Computed values

Al2Pt2Co (#44) was studied in EAM (force field), where its V/N equals 14.5 Å3/atom.
Within r²SCAN, Cu3Ba2ScO7 (#47) is found to have a V/N of 12.8 Å3/atom.
Within GGA-PBEsol, kyawthuite (bismuth antimonate) (+2% isotropic strain within the (001) plane) is found to have a V/N of 13.3 Å3/atom. Experiment gives unstrained BiSbO4 (C2/c) a volume of 12.86 Å³/atom (293 K, diffraction).
Within PET-OMat-S (machine-learned potential), HgNi4Fe3 (#47) (+0.8% isotropic strain within the (001) plane) is found to have a V/N of 12.4 Å3/atom.
Ge3C (#160) was studied in r²SCAN, where its V/N equals 17.3 Å3/atom.
MoVN2 (#187) was studied in r²SCAN, where its V/N equals 9.3 Å3/atom.
Within MACE-MPA-0 (machine-learned potential), ordered Ga0.75Al0.25P0.75Sb0.25 (#156) is found to have a V/N of 23.1 Å3/atom.
Within MACE-MPA-0 (machine-learned potential), MnTe (P63/mmc) (at 6 GPa) (remark: doubtful: it relaxed to a cell whose proportions differ from the given one's by over 8%) is found to have a V/N of 19.1 Å3/atom. Experiment gives MnTe (P63/mmc) at ambient pressure a volume of 25.20 Å³/atom (diffraction).
wurtzite gallium phosphide (#186) was studied in GGA-PBEsol, where its V/N equals 20.1 Å3/atom. In experiments on GaP (F-43m), the volume is 20.24 Å³/atom (diffraction).
MgCu2O3 (Cmc21) was studied in GGA-PBEsol, where its V/N equals 11.5 Å3/atom. In the lab, MgCu2O3 (Pmmn) shows a volume of 9.94 Å³/atom (diffraction).
Co2Mn2N (#65) (+1.5% strain applied along the [100] axis) was studied in GGA-PBEsol, where its V/N equals 10.0 Å3/atom.
Within AM05, TlInN2 (Cm) is found to have a V/N of 16.5 Å3/atom.
SnPb (#123) was studied in MACE-MPA-0 (machine-learned potential), where its V/N equals 31.9 Å3/atom.
Within PBE+U, Fe4YCaO7 (#5) is found to have a V/N of 13.5 Å3/atom.
Within r²SCAN, In2CH2 (#119) is found to have a V/N of 18.4 Å3/atom.
SnGe2O6 (#5) was studied in GGA-PBE, where its V/N equals 15.6 Å3/atom.
bismuth niobate (#119) (at a pressure of 20 GPa) was studied in GGA-PBE, where its V/N equals 14.4 Å3/atom. Experimentally, BiNbO4 (P-1) at ambient pressure has a volume of 13.55 Å³/atom (diffraction).
Cd3SeTe2 (#187) was studied in r²SCAN, where its V/N equals 26.9 Å3/atom.
Within GGA-PBEsol, copper silver selenide (#129) (+1.5% strain applied along the [110] axis) is found to have a V/N of 16.9 Å3/atom. When unstrained AgCuSe (Pmmn) is measured, the volume is 17.57 Å³/atom (diffraction).
BiCaSr (#139) was studied in GGA-PBE, where its V/N equals 37.3 Å3/atom.
Na2PO8I (#143) was studied in GGA-PBEsol, where its V/N equals 28.7 Å3/atom.
Within SevenNet-0 (machine-learned potential), H2TaNbO6 (R32) is found to have a V/N of 9.1 Å3/atom.
Within GGA-PBE, cuprite cuprous oxide (+1.2% isotropic strain within the (111) plane) is found to have a V/N of 13.4 Å3/atom. In experiments on unstrained Cu2O (Pn-3m), the volume is 12.96 Å³/atom (diffraction).
Within GGA-PBEsol, SnIn3Au2 (#160) is found to have a V/N of 23.6 Å3/atom.
Nb2CN (Cmmm) (P4/mmm order) was studied in GGA-PBE, where its V/N equals 11.1 Å3/atom.
Within r²SCAN, SnSi4CGe4 (#44) is found to have a V/N of 20.1 Å3/atom.
Within SCAN, K2AlBZrO6 (#160) is found to have a V/N of 13.8 Å3/atom.
Within MEAM (force field), 15R-SiC (R3m) (-0.5% biaxial strain in the (0001) plane) is found to have a V/N of 10.3 Å3/atom. Experiment gives unstrained SiC (P3m1) a volume of 10.35 Å³/atom (diffraction).
B2 RuTa (Pm-3m) was studied in SevenNet-l3i5 (machine-learned potential), where its V/N equals 16.1 Å3/atom. As measured, it has a volume of 16.19 Å³/atom (diffraction).
Within r²SCAN, TiSiN2O (#9) (+2.4% isotropic strain within the (010) plane) is found to have a V/N of 14.4 Å3/atom.
Within r²SCAN, ordered Ge0.5SiSn0.5C (#8) is found to have a V/N of 15.2 Å3/atom.
BiLi2SbS4 (#51) was studied in GGA-PBEsol, where its V/N equals 20.8 Å3/atom.